* Rh4Co3Fe (#229): DFT (PBE) formation energy 0.12 eV atom⁻¹
* WOsLiO6 (#102): r2SCAN meta-GGA formation energy -1.84 eV atom⁻¹
* Bi5Se2S3I5 (#8): r2SCAN+D4 formation energy -0.44 eV atom⁻¹ [measured: BiS0.6Se0.4I (alloy, Pnma): formation enthalpy -111.6 kJ/mol (298 K, EMF of concentration cells)]
* Be6As3P (C2): r2SCAN meta-GGA formation energy -0.21 eV atom⁻¹
* FeB2O4 (#82): r2SCAN+U formation energy -2.30 eV atom⁻¹
* PbPdY (#189): r2SCAN meta-GGA formation energy -0.81 eV atom⁻¹
* Pd3K2O6 (#2): r2SCAN meta-GGA formation energy -0.86 eV atom⁻¹
* zircon-type LuVO4 (I41/amd): r2SCAN meta-GGA formation energy -3.25 eV atom⁻¹
* NbCsI6 (#216): r2SCAN+rVV10 formation energy -0.82 eV atom⁻¹
* ScKO2 (#33): r2SCAN meta-GGA formation energy -2.93 eV atom⁻¹
* H6ONa2F6 (#12): r2SCAN+rVV10 formation energy -1.94 eV atom⁻¹
* Fe2Sr2O5 (#65): HSE06 hybrid DFT formation energy -2.29 eV atom⁻¹ [measured: Fe2Sr2O5 (Ima2): formation enthalpy -509.6 kcal/mol, or -2.455 eV/atom (298 K)]
* AuPbI7 (#15): DFT (PBE) formation energy -0.25 eV atom⁻¹
* RuAl2LiO6 (#146): r2SCAN meta-GGA formation energy -2.33 eV atom⁻¹
* Ru3MoGd2 (#194): r2SCAN meta-GGA formation energy -0.22 eV atom⁻¹
* PdCrP (#62): DFT (PBE) formation energy -0.37 eV atom⁻¹
* LuPbCsF6 (#156): r2SCAN meta-GGA formation energy -3.39 eV atom⁻¹
* TiCCl6F2 (#2): r2SCAN+rVV10 formation energy -1.51 eV atom⁻¹
* InBi2Te3Cl3 (#148): r2SCAN+rVV10 formation energy -0.77 eV atom⁻¹
* TiLi3RbO4 (#2): r2SCAN meta-GGA formation energy -2.48 eV atom⁻¹
* KFe3O5 (R32): PBE+U formation energy -1.69 eV atom⁻¹
* Fe4Mn8Y (#8): r2SCAN meta-GGA formation energy 0.03 eV atom⁻¹
* sylvanite AuAgTe4: r2SCAN meta-GGA formation energy -0.09 eV atom⁻¹
* ZnFeLiP2 (#49): r2SCAN meta-GGA formation energy -0.36 eV atom⁻¹
* TaNbReB (Amm2): DFT (PBE) formation energy -0.56 eV atom⁻¹
* Ba4LiN3 (#160): rev-vdW-DF2 formation energy -0.49 eV atom⁻¹
* NaF·3H2O (#8): r2SCAN+rVV10 formation energy -1.39 eV atom⁻¹
* MgLaNaSb2 (#156): r2SCAN meta-GGA formation energy -0.93 eV atom⁻¹
* Ti4Fe3CuO12 (#204): r2SCAN+U formation energy -2.40 eV atom⁻¹
* AcI3 (actinium(III) iodide) (#176): r2SCAN+rVV10 formation energy -1.84 eV atom⁻¹
* β-RuP4 (P-1): r2SCAN meta-GGA formation energy -0.53 eV atom⁻¹
* RhRu (#187): r2SCAN meta-GGA formation energy 0.03 eV atom⁻¹